First-principles data

Q: What does r²SCAN give for orthorhombic CsV<sub>2</sub>O<sub>5</sub> in Pmmn?
A: The compression modulus is 44 GPa.

Q: What does r²SCAN give for Sr5TlAl5 in P-6m2?
A: The formation energy is -0.34 eV atom⁻¹.

In experiments on ZnMoO4 (P-1), the volume is 14.27 Å³/atom (diffraction).
Q: What does r²SCAN+D4 give for cubic ZnMoO<sub>4</sub> in P-43m?
A: The average volume per atom is 12.9 Å3/atom.

Q: What does r²SCAN+rVV10 give for tetragonal KMn<sub>2</sub>InTe<sub>4</sub> in I-42m?
A: The computed band gap is 1.64 eV.

Q: What does DFT (HSE06) give for triclinic LiMnFe<sub>2</sub>O<sub>4</sub> in P-1 (start: HSE06)?
A: The HSE06 generalized Kohn–Sham gap underlying the G₀W₀ calculation is 1.03 eV.

Task: estimate the r²SCAN result for L12-ordered NiPd<sub>3</sub>.
Answer: density 11.20 g/cm³, energy relative to the most stable decomposition products 51 meV atom⁻¹, cohesive energy 4.21 eV atom⁻¹ and total DOS at the Fermi energy 1.29 per eV per atom

Experimentally, Rb2S3 (Cmc21) has a volume of 30.28 Å³/atom (diffraction).
Q: What does r²SCAN+rVV10 give for Rb2S3 in Cmc21?
A: The average volume per atom is 29.5 Å3/atom.

Q: What does r²SCAN give for tetragonal Na<sub>2</sub>SrRu<sub>12</sub>O<sub>24</sub> in I4/m?
A: The formation energy is -1.30 eV atom⁻¹.

Task: estimate the r²SCAN+rVV10 result for orthorhombic Mn<sub>2</sub>PN<sub>3</sub> in Cmc2<sub>1</sub>.
Answer: largest altermagnetic band splitting 0.24 eV, average AM spin splitting 0.042 eV and E(lowest non-altermagnetic order) − E(lowest altermagnetic order) 0.0 meV per magnetic atom

Task: estimate the HSE06 result for AgI2 in R-3m.
Answer: computed smallest direct band-gap energy E<sub>g</sub>,dir 1.06 eV

Q: What does r²SCAN+rVV10 give for monoclinic Br<sub>2</sub>O<sub>5</sub> in P2<sub>1</sub>/c?
A: The formation energy is 0.32 eV atom⁻¹.

Task: estimate the PBE result for orthorhombic ZrB in Pnma.
Answer: compression modulus 171 GPa